How well do first-principles methods describe BaTb2Te4 (Pnma)?

Volume: calculated: r²SCAN 36.12 Å³/atom; r2SCAN+rVV10 35.44 Å³/atom | measured: 35.22 Å³/atom (diffraction)